Bi<sub>3</sub>S<sub>3</sub>O<sub>2</sub> (I4/mmm, #139), +3% axial strain in the [100] direction / PET-OMAD-S+D3(BJ) (machine-learned potential) / atomic volume: 19.7 Å3/atom [measured: unstrained Bi3S3O2 (I4/mmm): volume 20.31 Å³/atom (diffraction)]
CoPdGe4 (R-3m) / PET-OMat-S (machine-learned potential) (remark: doubtful: it relaxed to a cell whose proportions differ from the given one's by over 8%) / polycrystalline shear modulus in the Voigt-Reuss-Hill approximation: 31.89 GPa / VRH-averaged elastic modulus E: 86.77 GPa / C<sub>11</sub>: 147.9 GPa / C<sub>12</sub>: 91.13 GPa / C<sub>13</sub>: 81.04 GPa / C<sub>33</sub>: 133.1 GPa
SrAuCuGe2 (I-4m2) / r2SCAN / ρλ along the c-axis: 10.76 10⁻¹⁶ Ω m²
HfSn2SiO8 (I-4m2) / AM05 (remark: doubtful: it includes the strain energy of another functional's geometry) / E<sub>f</sub>: -2.14 eV/atom
SnPtS4 (P-3m1) / rev-vdW-DF2 / E<sub>f</sub>: -0.48 eV/atom
NiPtGe (P4/nmm, #129) / SevenNet-0 (machine-learned potential) / E<sub>f</sub>: -0.38 eV/atom
BiSr<sub>2</sub>Sb<sub>2</sub> (Immm, #71), lattice parameters set to Ba<sub>2</sub>BiSb<sub>2</sub> values / TM / N(E) within ~0.2 eV of E<sub>F</sub>: 0.435 states/eV per atom
double perovskite ScBa<sub>2</sub>SbO<sub>6</sub> / r2SCAN / computed E<sub>g</sub>^dir: 4.242 eV [measured: band gap 4.2 eV (powder, diffuse reflectance)]
wurtzite CdS (P6<sub>3</sub>mc, #186), 3 GPa / mBEEF / atomic volume: 24.6 Å3/atom [measured: CdS (P63mc) at ambient pressure: volume 25.12 Å³/atom (diffraction)]
CsNbCl6 (R-3) / r2SCAN-L / atomic volume: 28.7 Å3/atom
HfS<sub>2</sub> (Pbca, #61) / r2SCAN (remark: without LO-TO splitting) / highest Γ-point phonon frequency: 397 cm⁻¹ [measured: HfS2 (P-3m1): highest zone-centre phonon 338 cm⁻¹ (Raman at room temperature)]
Cu<sub>2</sub>AgAu (P4/mmm, #123) / PET-OMAD-S (machine-learned potential) (remark: without LO-TO splitting) / highest Γ-point phonon frequency: 207 cm⁻¹
rhombohedral MgHfP2 (R-3m, #166) / HISS / N(E) within ~0.4 eV of E<sub>F</sub>: 0.067 states/eV per atom
Ga<sub>2</sub>CaSiPN<sub>3</sub> (Cm, #8) / PBEsol (remark: doubtful: the cell and its end members may not have kept one structure) / excess enthalpy over a mechanical mixture of I-42m CaGa<sub>2</sub>SiN<sub>4</sub> and I-42m CaGa<sub>2</sub>SiP<sub>4</sub>: 91.99 meV per atom
HgMgLiP (F-43m, #216) / WC / lowest zone-centre optic mode frequency (negative when imaginary): 111.2 cm⁻¹
PtNdMgGe<sub>2</sub> (I-4m2, #119) / PBEsol+SOC / net magnetization: 0.67 Bohr magnetons per atom
ordered Sn<sub>0.125</sub>Ge<sub>0.875</sub> (P-4m2, #115) / r2SCAN+SOC / atomic volume: 24.3 Å3/atom
Ir<sub>2</sub>NbHfCa (I-4m2, #119) / r2SCAN-L / E<sub>f</sub>: -0.68 eV/atom
Ti4SiC2S (P-6m2) / PBEsol / C<sub>33</sub>: 358.4 GPa / C<sub>44</sub>: 166.2 GPa / Poisson's ratio ν<sub>H</sub> in the Hill approximation: 0.200 / speed of sound (longitudinal, polycrystalline): 8.930 km/s / isotropic aggregate V<sub>S</sub>: 5.469 km/s / elastic-constant Debye temperature T<sub>D</sub>: 777.4 K
BeHg<sub>3</sub>SeTe<sub>3</sub> (Pmm2, #25) / PET-MAD-S 1.6+D3(BJ) (machine-learned potential) / E<sub>f</sub>: -0.26 eV/atom
YOF (P4/nmm) / HISS / computed E<sub>g</sub>^dir: 5.209 eV [measured: YOF (R-3m): band gap 7.2 eV (powder)]
NaSr<sub>2</sub>O<sub>2</sub>Br (R-3m, #166) / SevenNet-l3i5 (machine-learned potential) / atomic volume: 24.4 Å3/atom
LaPdGa5 (P4/mmm) / r2SCAN (remark: doubtful) / N(E) within ~0.2 eV of E<sub>F</sub>: 0.421 states/eV per atom
monoclinic SnZnAu2SeTe3 (Cm) / r2SCAN / N(E) within ~0.2 eV of E<sub>F</sub>: 0.110 states/eV per atom
Ga<sub>2</sub>MgGeN<sub>4</sub> (Pmm2, #25) / LDA / atomic volume: 11.3 Å3/atom
Rh<sub>7</sub>Ti (Fm-3m, #225) / PBEsol / N(E) within ~0.2 eV of E<sub>F</sub>: 0.854 states/eV per atom / polycrystalline shear modulus in the Voigt-Reuss-Hill approximation: 165.2 GPa / VRH-averaged elastic modulus E: 413.9 GPa / C<sub>11</sub>: 437.1 GPa / C<sub>12</sub>: 199.9 GPa / C<sub>44</sub>: 206.2 GPa
AlMg<sub>2</sub>AgS<sub>4</sub> (I-42m, #121) / HSE06 / computed band gap: 3.55 eV
CrWNb<sub>4</sub> (P4/mmm, #123) / PBEsol / atomic volume: 16.1 Å3/atom
Cd<sub>3</sub>HgSeTe<sub>3</sub> (P3m1, #156) / r2SCAN+rVV10 (remark: doubtful: it includes the strain energy of another functional's geometry) / E<sub>f</sub>: -0.45 eV/atom
AlIn<sub>2</sub>Sc<sub>3</sub> (P4/mmm, #123) / HSEsol / atomic volume: 20.7 Å3/atom
Cd<sub>2</sub>Ru (P4/mmm, #123) / PBEsol / atomic volume: 20.6 Å3/atom
Lu<sub>2</sub>Ba<sub>3</sub>O<sub>7</sub> (I4/mmm, #139), 12 GPa / r2SCAN / computed band gap: 0.00 eV